MgCa3Te4 (space group Pm-3m, no. 221) by r2SCAN+rVV10 → volume 30.6 Å³ per atom
La2MgPd (space group Fm-3m) by r2SCAN → volume 27.7 Å³ per atom
AlBe2LiS4 (space group I-42m, no. 121) by r2SCAN → volume 16.7 Å³ per atom
CuLaO3 (space group R-3c, no. 167) by r2SCAN → volume 11.5 Å³ per atom [experiment: volume = 11.54 Å³/atom (diffraction)]
FeSi-type osmium monosilicide by r2SCAN → density 13.46 g/cm³, energy above competing phases -2 meV/atom, cohesive energy 6.77 eV/atom [experiment: density = 13.704 g/cm³ (X-ray)]
La6Sr21O26 (space group P1, no. 1) by r2SCAN → transmittance of daylight through a film 200 nm thick 6 %, plasmonic quality −ε1/ε2 at 555 nm 0.00, reflectance at 555 nm 10 %, contrast of the reflectance between polarisations at 555 nm 1 points
double perovskite BiYSr2O6 by r2SCAN → net moment 0.00 μB per atom
cubic perovskite BaMoO3 (space group Pm-3m) by r2SCAN → ratio of the second-greatest to the greatest of the three principal plasma energies 0.37, share of sunlight that a flat surface absorbs 51 %, transmittance of daylight through a film 200 nm thick 1 %, plasmonic quality −ε1/ε2 at 555 nm 1.16, reflectance at 555 nm 51 %
WSi2N4 (space group R3m, no. 160) by r2SCAN → net moment 0.00 μB per atom
CuGaS2 (space group Pca21), (010) surface by r2SCAN → surface energy 0.50 J/m²
ordered CdSe0.25S0.75 (space group I-42m, no. 121) by r2SCAN+rVV10 → shear modulus 16 GPa, Young's modulus 43 GPa
Al6TiSc (space group Fm-3m, no. 225) by r2SCAN → bulk modulus 104 GPa
CrZnTe2 (110) surface (space group I-42d, no. 122) by r2SCAN → surface energy 0.34 J/m²
Ni6BaK2Cs3O12 (space group P-1, no. 2) by r2SCAN+U → density 4.72 g/cm³
ScCuTe2 (space group P3m1, no. 156) by r2SCAN+rVV10 → energy of formation -0.89 eV per atom
wurtzite boron nitride, carriers: holes, per-atom: 0.05 by r2SCAN → superconducting temperature with 0.05 holes per atom in r2SCAN 1.7 K, superconducting temperature by anisotropic theory with 0.05 holes per atom in r2SCAN 1.7 K, electron-phonon coupling λ with 0.05 holes per atom in r2SCAN 0.35, logarithmic mean energy of the phonons that couple with 0.05 holes per atom in r2SCAN 97.3 meV
Bi8Cu3LiTe2 (space group R3m, no. 160) by r2SCAN+rVV10 → energy of formation -0.10 eV per atom
TbAu3In2 (space group P63/mmc), wavelength: 633, thickness: 10 by PBEsol → yellowness b* -1, chroma C* 2, share of sunlight that a flat surface absorbs 31 %, transmittance of daylight through a film 10 nm thick 16 %, width of the hyperbolic range of photon energy 0.01 eV, contrast of the reflectance between polarisations at 633 nm 4 points
GaCdNi3Ge (space group P-6m2, no. 187) by r2SCAN → density 8.14 g/cm³, energy above competing phases 30 meV/atom, cohesive energy 3.86 eV/atom, states at Fermi level 0.61 per eV per atom
Ca4Gd4Ti4Ta3NbO28 (space group P2/m) by r2SCAN → largest atomic moment 6.83 μB, magnetisation 0.00 T, lead of parallel spins over the best other order -1 meV per magnetic atom
Pd2CuRb2S4 (space group Fmmm, no. 69) by r2SCAN+rVV10 → shear modulus 10 GPa, Young's modulus 26 GPa
K3Ba4AgHf4Ta4O24 (space group P-43m), temperature: 300 by r2SCAN → lattice thermal conductivity in its best direction at 300 K by the Boltzmann equation in r2SCAN 5.38 W/(m K), mean lattice thermal conductivity with one isotope of each element at 300 K by the Boltzmann equation in r2SCAN 5.41 W/(m K), share of the heat-carrying phonons' scattering that is by four-phonon collisions at 300 K by the Boltzmann equation in r2SCAN 10.9 %, free path beyond which half of the heat is carried at 300 K by the Boltzmann equation in r2SCAN 11.4 nm, lattice thermal conductivity along a at 300 K by the Boltzmann equation in r2SCAN 5.38 W/(m K), lattice thermal conductivity along b at 300 K by the Boltzmann equation in r2SCAN 5.38 W/(m K)
NiCoFeMnB4 (space group Pmm2, no. 25) by r2SCAN → net moment 0.12 μB per atom
tungsten diphosphide (space group Cmce, no. 64) by rev-vdW-DF2 → volume 15.5 Å³ per atom [experiment: WP2 (Cmc21): volume = 14.64 Å³/atom (diffraction)]